Simulation summary

CrMn2Ga (Fm-3m), under biaxial strain of -1.2% in the (001) plane by r²SCAN (remark: doubtful: the run may have ended in a false, metastable or unconverged electronic or spin state) → min. optical phonon freq. at Γ (imag. as negative) 151.3 cm^-1
TaCu6Al (P4/mmm), lattice fixed to that of TaPd6Al by HSE → calculated band gap E_g 0.0 eV
Ca6ZrSe8 (Fm-3m), +1.2% biaxial strain in the (111) plane by GGA-PBEsol (remark: without LO-TO splitting) → highest optical phonon frequency at Γ 257 cm^-1
SrCaO4 (C2) by GGA-PBEsol → harmonic mean of the directional hole effective masses 1.495 m₀, G_VRH 39.67 GPa, E_Hill 103.2 GPa, polycrystalline Poisson's ratio ν (Hill average) 0.301, longitudinal wave velocity of the polycrystalline aggregate 5.974 km s⁻¹
BaLaPd2Sb2 (P-3m1) by r²SCAN → lattice parameter along the a axis 4.607 Å, length of lattice vector c 9.115 Å, calculated density 7.261 g/cc, mean nearest-neighbour distance 2.933 Å
Fe2CoGe (P4/mmm), under biaxial strain of +0.5% in the (100) plane by r2SCAN+rVV10 → net magnetization 1.8 μB per atom [experimental value: unstrained Fe2CoGe (F-43m): saturation moment per atom 1.25 μB (polycrystal, 5 K, SQUID magnetometry at 5 T)]
SeOF2 (P21/m), external pressure of 4 GPa by rVV10 → cell volume per atom 13 A^3/atom [experimental value: SeOF2 (Pca21) at ambient pressure: volume 16.44 Å³/atom (diffraction)]
Nb2Pd (C2/m) by PBEsol+DMFT → largest local d moment surviving at long times in the paramagnet 0.097 μ_B, largest equal-time local magnetic moment of any d shell 1.742 μ_B, ratio of the quasiparticle effective mass to the band mass 1.107
BaMnCoP2 (I-4m2) by MS0 (remark: doubtful: a missing or small moment may come from starting with too little spin, or none) → electronic DOS in a window of about ±0.4 eV centered on the Fermi energy 0.608 states/eV per atom
RbAsTe2 (R3m) by HSE → calculated band gap E_g 1.2 eV
Ti2ZnGe (I4/mmm) by HSE → cell volume per atom 15 A^3/atom
B2 ScAl by GGA-PBEsol → cell volume per atom 19 A^3/atom
In2S3 (C2/c) by GGA-PBEsol (remark: without LO-TO splitting) → highest optical phonon frequency at Γ 309 cm^-1 [experimental value: In2S3 (tetragonal defect spinel, I41/amd): highest zone-centre phonon 367 cm⁻¹ (Raman scattering)]
periclase (MgO) by evGW0@r2SCAN → calculated minimum direct band gap 8.188 eV [experimental value: band gap 7.7 eV (rock salt)]
kotulskite (PdTe) by AM05 → calculated band gap E_g 0.0 eV [experimental value: band gap 0 eV (NiAs type, a metal, no gap)]
CsRbIBr (Imm2) by vdW-DF-cx → B_0 13 GPa
Pd2InAl (P4/mmm) by GGA-PBEsol (remark: without LO-TO splitting) → highest optical phonon frequency at Γ 286 cm^-1
InGaAlP3 (Imm2) by LDA (remark: doubtful) → m_e* 0.17 m₀
SnCdSe2 (Pmmn), on the lattice of SnZnSe2 by r2SCAN+rVV10 → reflectance at 589 nm 43.89 %, real refractive index (589 nm) 3.971, real refractive index (193 nm) 1.632, absorption index k at 193 nm 2.104
HfCoCuAl (Pmm2) by GGA-PBEsol → cell volume per atom 14 A^3/atom
MgZn2Ga3 (Cmmm) by PBEsol+D3(BJ) → calculated band gap E_g 0.0 eV
PO2 (Im-3) by HSE06+D3(BJ) → cell volume per atom 15 A^3/atom
Cd2SSe (P-4m2) by DD-r2SCANH → calculated band gap E_g 1.9 eV
NiSi2 (I4/mcm), lattice fixed to that of NiAl2 by GGA-PBEsol (remark: doubtful) → c-axis unscreened plasma energy 4.953 eV, c-axis resistivity–mean free path product 12.59 10⁻¹⁶ Ω m² [experimental value: unstrained NiSi2 (Fm-3m): plasma energy 4.6 eV]
AlSe (R-3m) by PBEsol+D3 → min. optical phonon freq. at Γ (imag. as negative) 62.57 cm^-1
RhPdCuAl (F-43m), under biaxial strain of +1% in the (111) plane by GGA-PBEsol → electronic DOS in a window of about ±0.2 eV centered on the Fermi energy 0.282 states/eV per atom, avg. Fermi velocity v_F 6.205 10⁵ m/s, strain energy E_s 3.098 meV/atom, average in-plane normal stress (+ tensile, − compressive) 3.726 GPa
stannite-type Cu2CdGeTe4 by r²SCAN (remark: without LO-TO splitting) → highest optical phonon frequency at Γ 222 cm^-1
chalcopyrite MgSnAs2 by PET-OMat-S (machine-learned potential) → ΔH_f -0.3 eV atom⁻¹
Cd2SPo (I-42d) by r²SCAN → calculated band gap E_g 0.4 eV
Sc2Ge (P4/nmm) by GGA-PBEsol → ΔH_f -0.7 eV atom⁻¹
Nb6C3N2 (C2/m) by HSE → ΔH_f -0.9 eV atom⁻¹
ScSbSe3 (P21/m) by GGA-PBEsol → cell volume per atom 27 A^3/atom